[DFT (PBEsol)] Sc₆OsTe₂ (P-62m, no. 189), Br at the Te position (BrTe), 1-in-6 replacement: electronic density of states near the Fermi level (within about 0.4 eV) = 0.939 states/eV per atom
[r2SCAN+rVV10] CuZnAs (F-43m), (110) surface, 4.1 Å film: electron affinity χ = 3.53 eV
[r2SCAN+SOC] Ba2Al (P-62m), Sn substituting for Al (3-fold site), 16.7% Sn: electronic density of states near the Fermi level (within about 0.4 eV) = 1.082 states/eV per atom
[r2SCAN+rVV10] ZrSnSe4 (Imm2), sheet, 2 layers: energy of cleavage = 0.34 J m⁻²
[r2SCAN meta-GGA] TaV₂Si₆ (C222, no. 21), W at the Ta position (W_{Ta}), 1-in-4 replacement: substitutional energy = 0.37 eV
[HSE06 hybrid DFT] Zr₆IrSn₂ (P-62m, no. 189): electronic density of states near the Fermi level (within about 0.4 eV) = 0.722 states/eV per atom
[WC] Nb4Mo3Ru7 (P2/m), Ta substituting for Mo (8-fold site), 1 in 6: electronic density of states near the Fermi level (within about 0.4 eV) = 0.696 states/eV per atom
[r2SCAN meta-GGA] NiCuGa₄ (Fmmm, no. 69): electronic density of states near the Fermi level (within about 0.4 eV) = 0.412 states/eV per atom
[MS-PBEl] Pt₂PdGe₄ (11-20) surface (R-3m, no. 166), t_film = 9.9 Å (remark: doubtful: it includes the strain energy of another functional's geometry): surface energy per unit area = 0.98 J m⁻²
[DFT (PBEsol)] CoPt₄Ni₃Si₈ (Pm, no. 6), neutral Pt monovacancy (VPt) (site 1 of 4), cell size N_atoms = 32: electronic density of states near the Fermi level (within about 0.4 eV) = 0.266 states/eV per atom
[HSE06 hybrid DFT] 14H-PbI2 (P3m1), sheet, 4 layers: calculated bandgap energy = 3.01 eV [measured: PbI2 (R-3m): band gap 2.8 eV (film, 2 layers, scanning tunnelling spectroscopy)]
[r2SCAN meta-GGA] Ge₃Si₃C₂ (Pm, no. 6): volume = 16.2 Å³/atom